| crystal | symmetry | case | method | result | measured |
|---|---|---|---|---|---|
| Pb2BiSbSe5 | Cm | - | HISS | computed Eg (direct) 1.224 eV; hole eff. mass (directional harmonic avg.) 0.288 m_0 | - |
| BaTl₂Se₄ | No. 66 | - | HSE | computed Eg (direct) 2.055 eV; hole eff. mass (directional harmonic avg.) 0.695 m_0 | - |
| YTlSe₂ | No. 194 | +2% biaxial strain in (0001), no Poisson relaxation | DD-PBE0 | computed Eg (direct) 2.742 eV | - |
| zinc-blende SiGe | No. 216 | at p = 6 GPa | WC | computed Eg (direct) 2.410 eV | - |
| K₃VO₄ | No. 121 | +2% biaxial strain in (001), no Poisson relaxation | LC-ωPBE | computed Eg (direct) 10.52 eV | - |
| ZB InP | - | +0.8% [110] uniaxial strain | HSE | computed Eg (direct) 1.320 eV | unstrained InP (sphalerite, F-43m): band gap = 1.35 eV (at Γ) |
| Ba₃SeTe₂ | No. 164 | - | r²SCAN | computed Eg (direct) 2.349 eV | - |
| skippenite (Bi₂Se₂Te) | - | at p = 3 GPa | r2SCANh | computed Eg (direct) 1.191 eV | Bi2Se2Te (alloy, R-3m) at ambient pressure: band gap = 0.25 eV (ARPES at 10-80 K) |